First-principles data

Crystal, Space group, System, measured, Theory, Remark, Theoretical band gap [eV]
CoCuPd8, "Cmmm, No. 65", external pressure of 9 GPa, -, LDA, -, 0.00
Al5AsSb4, "I-4, No. 82", external pressure of 1.5 GPa, -, HSE06, -, 1.77
Ba4Pb2BiAsSb2, "Pm, No. 6", -, -, MS0, doubtful: the gap is so narrow that the bands may be crossed or inverted, 0.12
SnSeS4, "P2/m, No. 10", external pressure of 4 GPa, -, r2SCAN, -, 1.04
chalcopyrite silver aluminium selenide, "I-42d, No. 122", uniaxial strain ∥ [100]: -2%, "unstrained AgAlSe2 (chalcopyrite, I-42d): band gap 2.55 eV", HSE06, -, 2.33
Cd5SeTe4, "R3m, No. 160", (0001) in-plane biaxial strain of -1%, "unstrained Cd5SeTe4 (alloy, F-43m): band gap 1.43 eV (photoluminescence)", r²SCAN0, -, 2.11
RbKO, P42/mmc, -, -, GW (G0W0@HSE06), -, 3.26
BSiPN4, "R3, No. 146", -, -, HSE06, -, 5.66
Ga3Al2N4P, R3m, +0.5% biaxial strain in the (10-10) plane, -, PBEsol, -, 0.00
InAlGa2TeSe3, "Cm, No. 8", (100) in-plane biaxial strain of +0.8%, -, mBEEF, -, 1.06
silver indium diselenide, "R-3m, No. 166", (11-20) in-plane biaxial strain of -1.5%, "unstrained AgInSe2 (chalcopyrite, I-42d): band gap 1.24 eV (direct)", optB88-vdW, -, 0.00
BaZnTiSe4, "P4/nbm, No. 125", -, -, HSE06, -, 2.67